DFT results

When Mg3ZnS2Se2 (space group P3m1) (lattice parameters set to Cd3ZnS2Se2 values) is calculated with mBJ, the calculated electronic band gap is 3.33 eV.
When ordered MgSe0.25Te0.75 (space group P3m1) is calculated with GW (G0W0@PBE), the calculated electronic band gap is 3.35 eV.
We ran HSE06@PBE on LiBaLaTeO6 (space group F-43m) (at 8 GPa) and found that its calculated electronic band gap is 5.82 eV.
We ran PBE+D2 on TiSiO4 (titanium orthosilicate) (space group P2) and found that its calculated electronic band gap is 3.91 eV.
We ran PBE0 on ordered Hf0.5Zr0.5O2 (space group P-4m2) ((110) biaxial strain, ε = +1%) and found that its calculated electronic band gap is 6.64 eV.
When YIn2N3 (space group Immm) ((001) biaxial strain, ε = +0.8%) is calculated with HSE06@PBE, the calculated electronic band gap is 1.07 eV.
When rock-salt BaSe (space group Fm-3m) (-0.75% biaxial strain in the (001) plane) is calculated with r2SCAN+D3(BJ), the calculated electronic band gap is 2.27 eV. Experimentally, unstrained BaSe (Fm-3m) has a band gap of 3.6 eV.
When WAsI (space group P-6m2) is calculated with PBE, the calculated electronic band gap is 0.00 eV.
When TiMo2PtS8 (space group P3m1) is calculated with PBEsol, the calculated electronic band gap is 0.00 eV.
We ran GW (G0W0@PBE) on α-germanium monoselenide (space group Pnma) and found that its calculated electronic band gap is 0.83 eV. Measurements on GeSe (Pnma) find a band gap of 1.1 eV (orthorhombic distorted rocksalt).
We ran PBE on TaVCSn (space group Pmm2) (on the lattice of GeVCSn) and found that its calculated electronic band gap is 0.00 eV.
When ordered In0.5Ga0.5Sb (space group P3m1) (uniaxially strained by -3.6% along [11-20]) is calculated with HSE06 (remark: doubtful: the step to a band edge, which was taken from another method's bands, may not hold here), the calculated electronic band gap is 0.00 eV. When unstrained In0.5Ga0.5Sb (alloy, F-43m) is measured, the band gap is 0.43 eV.
We ran r2SCANh on WSe2 (space group Pnma) (on the lattice of WTe2) and found that its calculated electronic band gap is 0.00 eV. In experiments on unstrained WSe2 (P63/mmc), the band gap is 1.22 eV (indirect).
We ran PBE on Co3PtPd8Ni4 (space group R3m) and found that its calculated electronic band gap is 0.00 eV.
When MoNbCN (space group R3m) (12 GPa) is calculated with PW91, the calculated electronic band gap is 0.00 eV.
When Ba2TiPbO6 (space group P4/mmm) is calculated with HSE06, the calculated electronic band gap is 1.95 eV.
We ran HSE06@PBE on InGaO3 (space group Cm) (+1.6% uniaxial strain along [001], other dimensions held) and found that its calculated electronic band gap is 2.61 eV. Experimentally, unstrained InGaO3 (β-Ga2O3 type, C2/m) has a band gap of 3.3 eV (approximate).
We ran LDA on HgPbSTe (space group R3m) (2 GPa) (remark: doubtful: the gap is so narrow that the bands may be crossed or inverted) and found that its calculated electronic band gap is 0.08 eV.
When Cu2GeHfO4 (space group P-3m1) is calculated with HSE06, the calculated electronic band gap is 0.00 eV.
When PbGeSi14 (space group P-42m) (uniaxially strained by -0.8% along [001]) is calculated with HSE06, the calculated electronic band gap is 0.60 eV.
We ran r2SCAN+D3(BJ) on ordered W0.25Mo0.75Se2 (space group P-6m2) (uniaxially strained by +1% along [1-100]) and found that its calculated electronic band gap is 0.85 eV.
We ran HSE06 on a freestanding sheet of AgBr (silver(I) bromide) and found that its calculated electronic band gap is 3.01 eV.
When cubic SrHfO3 (space group Pm-3m) (at 4 GPa) is calculated with HSE06@PBE, the calculated electronic band gap is 5.56 eV. Experiment gives SrHfO3 (cubic perovskite, Pm-3m) at ambient pressure a band gap of 6.1 eV.
When a freestanding sheet of WTaTe4 (+1.5% in-plane biaxial strain) is calculated with LDA, the calculated electronic band gap is 0.00 eV.